## Pb3C2Ge (P3m1)
MACE-MPA-0 (machine-learned potential) results
formation energy: 1.1 eV/atom

## 2H-SnS2 (P-3m1)
LDA results
formation energy: -0.5 eV/atom
lab value: formation enthalpy -154 kJ/mol (298 K)

## ceria (CeO2) (Fm-3m)
PBE results
formation energy: -3.4 eV/atom
lab value: formation enthalpy -1088.7 kJ/mol (cerianite, 298.15 K)

## Na3Cl2Br (P-6m2)
PBEsol+D3 results
formation energy: -2.0 eV/atom

## TiS (P-6m2)
BLYP results
remark: doubtful: it includes the strain energy of another functional's geometry
formation energy: -1.3 eV/atom
lab value: TiS (P63/mmc): formation enthalpy -269.8 kJ/mol (thermochemical tables of Kubaschewski et al.)

## Hf2Ta3CN4 (Cm)
PBE results
formation energy: -1.3 eV/atom

## Mg3PSb (Cmme)
r²SCAN results
remark: doubtful: it includes the strain energy of another functional's geometry
formation energy: -0.5 eV/atom

## TiSSe (P3m1), two-dimensional crystal, 1-layer
LDA results
formation energy: -1.3 eV/atom

## ZrCl4 (zirconium chloride) (P2/c)
MACE-MPA-0 (machine-learned potential) results
remark: doubtful: it includes the strain energy of another functional's geometry
formation energy: -1.9 eV/atom
lab value: formation enthalpy -980.5 kJ/mol (single crystal, 298 K)

## intermetallic IrCuAl4 (I422)
r²SCAN results
remark: doubtful: it includes the strain energy of another functional's geometry
formation energy: -0.4 eV/atom

## In2PAs (Pmn21)
PBEsol results
formation energy: -0.2 eV/atom

## MgCd5O6 (magnesium cadmium oxide) (Cm)
r²SCAN results
remark: doubtful: it includes the strain energy of another functional's geometry
formation energy: -1.5 eV/atom

## ZrSn3O8 (zirconium tin oxide) (Fmm2)
PBE results
formation energy: -1.7 eV/atom

## ordered Si0.5Ge0.5O2 (C222_1)
PBE+D3(BJ) results
formation energy: -2.1 eV/atom

## InVSe4 (indium vanadium selenide) (Pmn2_1), two-dimensional crystal, 1-layer
vdW-DF-C09 results
remark: doubtful: it includes the strain energy of another functional's geometry
formation energy: -0.4 eV/atom

## ordered Al0.75Ga0.25P0.25As0.75 (Pm)
RPBE+D3 results
remark: doubtful: it includes the strain energy of another functional's geometry
formation energy: -0.5 eV/atom